Calculated properties

* layered perovskite Sr2RuO4 (I4/mmm), at 15 GPa: CHGNet 0.3.0 (machine-learned potential) volume 13 Å³/atom; vs lab value: Sr2RuO4 (I4/mmm) at ambient pressure: volume = 13.63 Å³/atom (295 K, diffraction)
* RhCo3Ni2Ga6 (I4/mmm): HSE06 (remark: doubtful) energy of formation -0.5 eV/atom
* YMnPdGe2 (I-4m2): LDA (remark: doubtful: it includes the strain energy of another functional's geometry) energy of formation -0.6 eV/atom
* MoN (P63/mmc), applied [0001]–[11-20] shear of +1.5%: PBEsol density of states within about 0.2 eV of the Fermi level 0.382 states/eV per atom, energy relative to the unstrained cell 1.641 meV/atom, shear stress 3.581 GPa